{"formula": "HfSe3", "sg": "P21/m", "case": "Na substituting for Hf, 25% Na", "xc": "r2SCAN+D3(BJ)", "cell parameter a [Å]": 5.469, "b [Å]": 3.703, "unit-cell edge length c [Å]": 9.841, "average distance from the impurity site to the 8 nearest atoms [Å]": 2.993, "change in cell volume per atom [%]": 4.921}
{"formula": "LiAlH4", "sg": "I41/a", "case": "(001) surface, 10.4 Å film", "xc": "rev-vdW-DF2", "VBM depth below vacuum [eV]": 6.81}
{"formula": "orthorhombic K2VCl3F", "sg": "Immm", "xc": "HSE12s", "remark": "not the ground state", "highest spin magnetic moment among all atomic sites [μB]": 2.432}
{"formula": "orthorhombic intermetallic TaRu6Ga5(010) slab", "sg": "Cmmm", "case": "6.4 Å thick film", "xc": "DFT (r2SCAN)", "mean NN distance [Å]": 2.595, "film thickness (nucleus to nucleus) [Å]": 4.354, "minimum interatomic distance [Å]": 2.562}
{"formula": "orthorhombic scandium gallium aluminum nitride (Sc3GaAlN5)", "sg": "Imm2", "case": "(010) facet, 8.8 Å thick film", "xc": "vdW-DF-cx", "remark": "doubtful: it includes the strain energy of another functional's geometry", "surface energy [J m⁻²]": 1.41}
{"formula": "Sn4BiTe5", "sg": "I4/m", "xc": "optB86b-vdW", "average DOS within approximately ±0.2 eV of the Fermi level [states/eV per atom]": 0.457}
{"formula": "monoclinic NaPSe3(110) slab", "sg": "C2/m", "case": "12.0 Å thick film", "xc": "DFT (r2SCAN)", "electron affinity [eV]": 4.09}
{"formula": "trigonal intermetallic Ca2RuZn6", "sg": "P-3m1", "xc": "DFT-LDA", "remark": "doubtful: it includes the strain energy of another functional's geometry", "formation energy [eV atom⁻¹]": -0.14}
{"formula": "intermetallic Ag8Cu", "case": "(001) thin film, ~11 Å slab cut parallel to {311} of the cubic parent structure, with Hg occupying the outermost Ag sites", "xc": "DFT (r2SCAN)", "remark": "doubtful", "vacuum work function [eV]": 4.27}
{"formula": "triclinic K2Cu3Ge5O14", "sg": "P-1", "case": "lead-for-germanium substitution (Pb_Ge) (site 3 of 3), 1 in every 5 substituted", "xc": "MS0", "net magnetic moment of the simulation cell (spin only) [μB]": 2.999, "highest spin magnetic moment among all atomic sites [μB]": 0.704}
{"formula": "tetragonal Rb2TeBr6", "sg": "I4/m", "case": "sulfur-for-bromine substitution (S_Br) (1-fold site), 1 in every 24 substituted", "measured": "undoped Rb2TeBr6 (Fm-3m): optical gap 2.07 eV (powder, UV-visible absorption edge)", "xc": "OFR2", "computed maximum bandgap in the neighbourhood of the Fermi energy [eV]": 1.707, "computed gap between the highest occupied and lowest unoccupied levels [eV]": 0.125}
{"formula": "orthorhombic iron zirconium oxide (Fe2ZrO5)", "sg": "Cmcm", "case": "neutral iron vacancy (V_Fe), 48-atom simulation cell, with respect to the elemental phases", "xc": "DFT (PBEsol)", "defect formation enthalpy ΔH_f [eV]": 2.54}
{"formula": "orthorhombic barium ruthenium oxide (BaRu2O6)", "sg": "Pbam", "xc": "SevenNet-l3i5 (machine-learned potential)", "G_Hill [GPa]": 50.93, "Hill Young's modulus E_H [GPa]": 134.6, "Poisson's ratio (Hill)": 0.321, "speed of sound (longitudinal, polycrystalline) [km s⁻¹]": 5.660, "speed of sound (shear waves, polycrystal) [km s⁻¹]": 2.904, "Debye temperature derived from elastic moduli [K]": 408.7}
{"formula": "Nb5Te4", "sg": "I4/m", "case": "N substituting for Te, 1 in 12", "xc": "r2SCAN+SOC", "average DOS within approximately ±0.4 eV of the Fermi level [states/eV per atom]": 0.545}
{"formula": "tetragonal intermetallic PdAuIn4(101) slab", "sg": "P4/mmm", "case": "11.1 Å thick film", "xc": "r2SCAN+D3(BJ)-ATM", "surface energy [J m⁻²]": 0.94}
{"formula": "triclinic Hf2Zr2S3Se5", "sg": "P1", "case": "neutral zirconium vacancy (V_Zr) (next to 4 S and 2 Se), 24 atoms/cell", "xc": "HSE06+D3(BJ)", "remark": "doubtful: the cell, or its vacuum, may be too small for this result", "computed maximum bandgap in the neighbourhood of the Fermi energy [eV]": 1.088, "computed gap between the highest occupied and lowest unoccupied levels [eV]": 1.088}
{"formula": "tetragonal intermetallic NiAg8", "sg": "I4/mmm", "case": "neutral interstitial hydrogen (H_i), 27 atoms/cell", "xc": "rVV10", "average DOS within approximately ±0.4 eV of the Fermi level [states/eV per atom]": 0.341}
{"formula": "Sc2Pd3Au4", "sg": "C2/m", "xc": "DFT (r2SCAN)", "average DOS within approximately ±0.2 eV of the Fermi level [states/eV per atom]": 0.479}
{"formula": "orthorhombic Ga5NPAs3", "sg": "Imm2", "xc": "DFT (r2SCAN)", "atomic volume [Å³ per atom]": 19.5}
{"formula": "Nb2IrPd", "sg": "P4/mmm", "case": "(110) surface, 4.0 Å film", "xc": "DFT (r2SCAN)", "mean NN distance [Å]": 2.616, "film thickness (nucleus to nucleus) [Å]": 1.925, "minimum interatomic distance [Å]": 2.614}
{"formula": "tetragonal lutetium tin telluride (Lu2SnTe)", "sg": "I-42d", "xc": "MACE-MPA-0 (machine-learned potential)", "Γ-point frequency of the computational cell's topmost phonon branch [cm-1]": 143.4}
{"formula": "VW2Si6", "sg": "C222", "xc": "DFT (PBEsol)", "average DOS within approximately ±0.4 eV of the Fermi level [states/eV per atom]": 0.278}
{"formula": "ReO3-type WO3", "case": "iridium-for-tungsten substitution (Ir_W), 1 in every 8 substituted", "xc": "DFT (r2SCAN)", "cell parameter a [Å]": 3.790, "change in cell volume per atom [%]": -0.465}
{"formula": "tetragonal intermetallic FeIr2Pt(100) slab", "sg": "I-4m2", "case": "5.7 Å thick film", "xc": "HISS", "average DOS within approximately ±0.2 eV of the Fermi level [states/eV per atom]": 0.414, "DOS spin polarization near E_F [%]": -53.97, "highest spin magnetic moment among all atomic sites [μB]": 3.703}